Task: estimate the BEEF-vdW, on RPBE's structures result for YPt5As (001) [P4/mmm, tetragonal].
Answer: BEEF-vdW-computed energy of adsorption for CO -1.16 eV

Task: estimate the r²SCAN, against HSE06's band edges result for an interstitial copper atom in Ba2Si5N8 [Pmn2_1, orthorhombic].
Answer: defect donor level below the conduction band edge 0.59 eV, deepest defect transition level, from the nearer of the VBM and CBM 0.59 eV and acceptor ionization energy 3.72 eV

Task: estimate the r²SCAN result for LaBi2O4I [P4/mmm].
Answer: cell volume per atom 20 Å³ per atom
In the lab, it shows a volume of 19.32 Å³/atom (diffraction).

Q: What does r²SCAN give for the (110) surface of Fe13Co3 [P4/mmm] (remark: on the Fe side of (110), next to Fe)?
A: The dissociation barrier of adsorbed H2O (r2SCAN) is 0.47 eV, the E_ads(dissociated H2O, adjacent fragments, r2SCAN) is -2.09 eV and the energy of the H2O dissociation transition state with the r2SCAN functional is -0.038 eV.

Task: estimate the r²SCAN result for Zr6NiTe2 [P-62m, hexagonal].
Answer: cell volume per atom 21 Å³ per atom

Task: estimate the HSE06 result for defect chalcopyrite Hg2SnSe4 [I-4].
Answer: theoretical minimum direct band gap 1.09 eV, theoretical density 6.78 g/cm³ and formation energy with respect to competing phases -3 meV atom⁻¹
Measurements on it find a density of 7.13 g/cm³ (thiogallate (defect chalcopyrite), calculated from lattice parameters, X-ray).

Q: What does HSE06 give for BaAg2GeS4 [I-42m]?
A: The theoretical band gap E_g is 1.6 eV.
As measured, it has a band gap of 2.02 eV (tetragonal).

Task: estimate the HSE06 result for CuHg2BSe4 [I-4, tetragonal].
Answer: theoretical band gap E_g 0.8 eV

Task: estimate the r²SCAN+rVV10 result for Cu2SnSeS2 [Imm2, orthorhombic].
Answer: net spin moment 0.0 μB/atom

Task: estimate the r²SCAN result for BaLaO [P4/nmm].
Answer: E_form -2.0 eV atom⁻¹

Q: What does r²SCAN, against HSE06's band edges give for a lead dopant on a germanium site in calcium metagermanate wollastonite [P-1, triclinic]?
A: The defect donor level below the conduction band edge is 4.38 eV, the acceptor ionization energy is 3.71 eV and the deepest defect transition level, from the nearer of the VBM and CBM is 1.71 eV.

Task: estimate the LDA result for BaAuSn3 [I4mm, tetragonal].
Answer: K_0 64 GPa

Q: What does r²SCAN give for the (023) surface of Y5Co2Te2 [Cmcm]?
A: The work function is 3.1 eV.

Task: estimate the r²SCAN result for HgP [R-3m, rhombohedral].
Answer: donor level depth E_C − E_D (hydrogenic model) 6.5 meV, effective Bohr radius of a hydrogenic donor 52.4 Å and effective static dielectric constant seen by a point charge 20.8

Q: What does r²SCAN+rVV10 give for NaCSO3F3 [R-3, rhombohedral]?
A: The cell volume per atom is 14 Å³ per atom.

Task: estimate the r²SCAN result for SrPd3In2 [P6/mmm, hexagonal].
Answer: E_form -0.7 eV atom⁻¹